First-principles data

When ZnNi4O5 (zinc nickel oxide) [C2/m] is calculated with r2SCAN+U, the magnetic moment is 0.00 μB/atom.
We ran r2SCAN+rVV10 on the (201) surface of La5Sn2Ge [Pbam] and found that its surface energy γ is 0.93 J m⁻².
When Al2Si2O7 [C2/c] is calculated with r2SCAN, the Eb (hydrogenic donor) is 198.9 meV, the donor Bohr radius is 5.9 Å and the static permittivity εs in the screened Coulomb potential of a point charge is 6.3.
We ran r2SCAN on the (015) surface of VMn2B4 (vanadium manganese boride) [Immm] and found that its surface energy γ is 2.83 J m⁻².
We ran PBEsol with ACBN0's U's on stannite InZn2CuS4 and found that its ⟨U_p⟩ (ACBN0, most electronegative anion) is 3.7 eV.
When ZrNbCo4 intermetallic [F-43m] is calculated with r2SCAN, the volumetric mass density is 8.64 g/cm³, the energy relative to competing phases is 84 meV/atom, the cohesion energy is 5.25 eV/atom and the D(EF) is 0.94 per eV per atom.
When the (230) surface of Sc2BiTe [Pbcm] is calculated with r2SCAN+rVV10, the work function Φ is 3.82 eV.
When the (210) surface of Cd2SeS [Pna21] is calculated with r2SCAN, the surface energy γ is 0.37 J m⁻².
We ran r2SCAN+rVV10 on MgHf4N5 [I4/m] and found that its rigidity modulus is 187 GPa and its E-modulus is 453 GPa.
When In3Se4 [P-3m1] is calculated with vdW-DF3-opt2, the interlayer sliding barrier is 3.20 meV Å⁻² and the interlayer slip barrier (harder-to-shear interface if there are two) is 3.20 meV Å⁻².
When Ti4GeN2 [Cmcm] is calculated with r2SCAN, the surface formation energy of the most favourable termination of the easiest face at the N-rich extreme is 1.57 J m⁻² and the WF of the most easily formed facet in its most stable termination at the nitrogen-rich chemical potential limit is 3.79 eV.
We ran HSE06 on Mg4TeSe3 [Pmn21] and found that its calculated band-gap energy is 3.44 eV.
We ran LDA on anti-CdI2-type Ta2C and found that its volume is 13.4 Å³ per atom. Experimentally, it has a volume of 13.77 Å³/atom (293 K, diffraction).
We ran r2SCAN on wurtzite ZnS and found that its volume is 19.6 Å³ per atom. When it is measured, the volume is 19.81 Å³/atom (diffraction).
When SrCaMgP2 [Cmc21] is calculated with r2SCAN, the B0 is 49 GPa.
When the (010) surface of Ag2ZnIn2S5 [Cm] is calculated with r2SCAN+rVV10, the surface energy γ is 0.59 J m⁻².
When ScAlCO [R-3m] is calculated with r2SCAN, the volume is 11.6 Å³ per atom. Measurements on it find a volume of 11.55 Å³/atom (293 K, diffraction).
We ran HSEsol on HgCd3Zn8Te12 [P1] and found that its magnetic moment is 0.00 μB/atom.
We ran r2SCAN+rVV10 on B33 ZrNi [Cmcm] and found that its rigidity modulus is 40 GPa and its E-modulus is 110 GPa.
When NaSbSe2 [R-3m] is calculated with r2SCAN, the magnetic moment is 0.00 μB/atom.
When Rb2HgSnTe4 (rubidium mercury tin telluride) [I-42m] is calculated with HSE06+D3, the ΔHf is -0.70 eV/atom.
When Ba5Nb4O15 [P-3m1] is calculated with r2SCAN, the volumetric mass density is 6.23 g/cm³ and the cohesion energy is 6.46 eV/atom.
When NbNiP [Pnma] is calculated with r2SCAN, the ΔHf is -0.91 eV/atom.
We ran r2SCAN on Sr4Zr3TiO12 (strontium zirconium titanium oxide) [P-1] and found that its volume is 13.4 Å³ per atom.